First-principles data

With r2SCAN and r2SCAN+rVV10, we obtain for BiMg$_2$CaP (P3m1) a high-frequency dielectric constant ε$_∞$ of 8.89, an ε$_{ion}$ of 6.64, an optical refractive index of 2.98, a birefringence of 0.043, a below-gap reflectance of 0.248 and an α$_e$ of 21.9 Å³ per formula unit.
Calculations on RuAg$_2$CaF$_8$ (P2/m) with HSE yield a high-frequency dielectric constant ε$_∞$ of 2.81, an optical refractive index of 1.68, a birefringence of 0.173, a below-gap reflectance of 0.064 and an α$_e$ of 15.6 Å³ per formula unit.
Calculations on Ba$_3$As$_2$O$_8$ (R$\bar{3}$m) with HSE yield a high-frequency dielectric constant ε$_∞$ of 3.18, an optical refractive index of 1.78, a birefringence of 0.018, a below-gap reflectance of 0.079 and an α$_e$ of 20.6 Å³ per formula unit.
With r2SCAN and r2SCAN+rVV10, we obtain for GaInCu$_2$Te$_2$Se$_2$ (C2) a high-frequency dielectric constant ε$_∞$ of 11.3, an ε$_{ion}$ of 2.44, an optical refractive index of 3.36, a birefringence of 0.083, a below-gap reflectance of 0.293 and an α$_e$ of 37.8 Å³ per formula unit.
Calculations on ScGaAl2O6 (C2/c) with r²SCAN yield a high-frequency dielectric constant ε$_∞$ of 3.45, an ε$_{ion}$ of 7.72, an optical refractive index of 1.86, a birefringence of 0.068, a below-gap reflectance of 0.090 and an α$_e$ of 11.4 Å³ per formula unit.
Calculations on ScGeSbO$_6$ (P4$_2$nm) with HSE yield a high-frequency dielectric constant ε$_∞$ of 3.97, an optical refractive index of 1.99, a birefringence of 0.102, a below-gap reflectance of 0.110 and an α$_e$ of 11.7 Å³ per formula unit.
Calculations on CrMnCa$_2$N$_4$ (Pmmn) with r2SCAN+U and HSE06 (remark: has imaginary modes) yield a high-frequency dielectric constant ε$_∞$ of 7.28, an optical refractive index of 2.70, a birefringence of 0.360, a below-gap reflectance of 0.211, an α$_e$ of 17.4 Å³ per formula unit and a highest LO frequency of the IR-active modes of 908 cm⁻¹.
Calculations on β-Al$_2$Te$_3$ with r2SCAN and r2SCAN+rVV10 yield a high-frequency dielectric constant ε$_∞$ of 6.30, an ε$_{ion}$ of 1.69, an optical refractive index of 2.51, a birefringence of 0.284, a below-gap reflectance of 0.185 and an α$_e$ of 25.3 Å³ per formula unit.
Calculations on SnCaO$_2$S (P4mm) with r²SCAN yield a high-frequency dielectric constant ε$_∞$ of 4.45, an ε$_{ion}$ of 5.60, an optical refractive index of 2.11, a birefringence of 0.171, a below-gap reflectance of 0.127 and an α$_e$ of 10.9 Å³ per formula unit.
Calculations on BiGaO3 (Pcca) with r²SCAN yield a high-frequency dielectric constant ε$_∞$ of 4.77, an optical refractive index of 2.19, a birefringence of 0.123, a below-gap reflectance of 0.138, an α$_e$ of 9.26 Å³ per formula unit and a highest LO frequency of the IR-active modes of 727 cm⁻¹.
With r2SCAN+U and HSE06, we obtain for FeAgSi$_2$O$_6$ (C2/c) a high-frequency dielectric constant ε$_∞$ of 3.56, an ε$_{ion}$ of 6.15, an optical refractive index of 1.89, a birefringence of 0.036, a below-gap reflectance of 0.094 and an α$_e$ of 12.2 Å³ per formula unit.
With HSE, we obtain for HfBa$_2$Se$_4$ (I4/mmm) a high-frequency dielectric constant ε$_∞$ of 6.81, an optical refractive index of 2.61, a birefringence of 0.148, a below-gap reflectance of 0.199 and an α$_e$ of 33.9 Å³ per formula unit.
Calculations on GeSi$_3$ (P$\bar{4}$m2) with HSE yield a high-frequency dielectric constant ε$_∞$ of 11.7, an optical refractive index of 3.43, a birefringence of 0.004, a below-gap reflectance of 0.300 and an α$_e$ of 15.5 Å³ per formula unit.
Calculations on ZnCu$_2$GeSe$_2$S$_2$ (Fmm2) with r²SCAN yield a high-frequency dielectric constant ε$_∞$ of 9.71, an ε$_{ion}$ of 2.49, an optical refractive index of 3.12, a birefringence of 0.177, a below-gap reflectance of 0.264 and an α$_e$ of 28.5 Å³ per formula unit.
Calculations on Gd$_2$GeO$_5$ (P2$_1$/c) with r2SCAN and HSE06 yield a high-frequency dielectric constant ε$_∞$ of 3.63, an ε$_{ion}$ of 10.8, an optical refractive index of 1.91, a birefringence of 0.031, a below-gap reflectance of 0.097 and an α$_e$ of 12.2 Å³ per formula unit. Experimentally, it has a refractive index of 1.941.
With HSE, we obtain for γ-BeLi$_2$SiO$_4$ a high-frequency dielectric constant ε$_∞$ of 2.59, an optical refractive index of 1.61, a birefringence of 0.020, a below-gap reflectance of 0.055 and an α$_e$ of 5.95 Å³ per formula unit. In the lab, BeLi2SiO4 (liberite, Pc) shows a refractive index of 1.622 (at 589 nm, least principal value).
Calculations on Bi$_2$Te$_3$ (R3m) with HSE yield a high-frequency dielectric constant ε$_∞$ of 18.3, an optical refractive index of 4.28, a birefringence of 0.708, a below-gap reflectance of 0.386 and an α$_e$ of 36.1 Å³ per formula unit. Measurements on Bi2Te3 (R-3m) find an electronic permittivity of 50 (single crystal, along c, infrared optics). Measurements on Bi2Te3 (phase not stated) find a refractive index of 9.2 (mean over infrared transmission region).
Calculations on Be$_2$TeSe (P$\bar{4}$m2) with HSE yield a high-frequency dielectric constant ε$_∞$ of 6.23, an optical refractive index of 2.50, a birefringence of 0.002, a below-gap reflectance of 0.183 and an α$_e$ of 12.1 Å³ per formula unit.
Calculations on half-Heusler PtScSb (F$\bar{4}$3m) with HSE yield a high-frequency dielectric constant ε$_∞$ of 14.7, an optical refractive index of 3.83, a birefringence of 0.000, a below-gap reflectance of 0.344 and an α$_e$ of 12.5 Å³ per formula unit.
Calculations on NaH$_6$TeO$_6$F (R3) with r2SCAN and r2SCAN+rVV10 yield a high-frequency dielectric constant ε$_∞$ of 2.55, an ε$_{ion}$ of 3.80, an optical refractive index of 1.60, a birefringence of 0.027, a below-gap reflectance of 0.053 and an α$_e$ of 11.1 Å³ per formula unit.
Calculations on ZnSb$_2$ (P2$_1$/c) with r2SCAN and r2SCAN+rVV10 yield a high-frequency dielectric constant ε$_∞$ of 13.9, an ε$_{ion}$ of 0.98, an optical refractive index of 3.73, a birefringence of 0.358, a below-gap reflectance of 0.333 and an α$_e$ of 17.7 Å³ per formula unit.
With HSE, we obtain for MoSeS (P-6m2) a high-frequency dielectric constant ε$_∞$ of 12.1, an optical refractive index of 3.48, a birefringence of 1.437, a below-gap reflectance of 0.306 and an α$_e$ of 10.9 Å³ per formula unit.
With HSE, we obtain for ScF$_3$ (P6/mmm) a high-frequency dielectric constant ε$_∞$ of 1.91, an optical refractive index of 1.38, a birefringence of 0.008, a below-gap reflectance of 0.026 and an α$_e$ of 3.98 Å³ per formula unit. In the lab, ScF3 (Pm-3m) shows a refractive index of 1.401 (at 589 nm).
With r2SCAN+U and HSE06, we obtain for CrCaF$_4$ (I4/mcm) a high-frequency dielectric constant ε$_∞$ of 2.29, an ε$_{ion}$ of 4.64, an optical refractive index of 1.51, a birefringence of 0.004, a below-gap reflectance of 0.042 and an α$_e$ of 5.57 Å³ per formula unit.
Calculations on CoLa$_2$Ba$_2$Te$_2$O$_{12}$ (R$\bar{3}$) with r2SCAN+U and HSE06 yield a high-frequency dielectric constant ε$_∞$ of 3.95, an ε$_{ion}$ of 12.9, an optical refractive index of 1.99, a birefringence of 0.077, a below-gap reflectance of 0.109 and an α$_e$ of 31.0 Å³ per formula unit.
With r²SCAN, we obtain for Sr(BF4)(PF6) (P-62m) (remark: has imaginary modes) a high-frequency dielectric constant ε$_∞$ of 1.87, an optical refractive index of 1.37, a birefringence of 0.003, a below-gap reflectance of 0.024, an α$_e$ of 9.13 Å³ per formula unit and a highest LO frequency of the IR-active modes of 1135 cm⁻¹.
Calculations on NiMg$_3$O$_4$ (Pm$\bar{3}$m) with HSE yield a high-frequency dielectric constant ε$_∞$ of 3.54, an optical refractive index of 1.88, a birefringence of 0.000, a below-gap reflectance of 0.094 and an α$_e$ of 8.12 Å³ per formula unit.
Calculations on VCaSi$_2$O$_7$ (C2) with HSE yield a high-frequency dielectric constant ε$_∞$ of 3.59, an optical refractive index of 1.89, a birefringence of 0.067, a below-gap reflectance of 0.095 and an α$_e$ of 13.6 Å³ per formula unit.
Calculations on Mn$_2$BaF$_6$ (P$\bar{3}$1m) with HSE yield a high-frequency dielectric constant ε$_∞$ of 2.12, an optical refractive index of 1.46, a birefringence of 0.014, a below-gap reflectance of 0.035 and an α$_e$ of 9.77 Å³ per formula unit.
Calculations on ZrCa$_2$O$_4$ (Pbam) with r²SCAN yield a high-frequency dielectric constant ε$_∞$ of 3.83, an ε$_{ion}$ of 14.7, an optical refractive index of 1.96, a birefringence of 0.092, a below-gap reflectance of 0.105 and an α$_e$ of 10.7 Å³ per formula unit.
With HSE, we obtain for TiRuIrGa (F-43m) a high-frequency dielectric constant ε$_∞$ of 26.8, an optical refractive index of 5.17, a birefringence of 0.000, a below-gap reflectance of 0.457 and an α$_e$ of 12.0 Å³ per formula unit.
With HSE, we obtain for Fe$_2$CsS$_3$ (Cmcm) a high-frequency dielectric constant ε$_∞$ of 5.27, an optical refractive index of 2.30, a birefringence of 0.619, a below-gap reflectance of 0.155 and an α$_e$ of 20.9 Å³ per formula unit.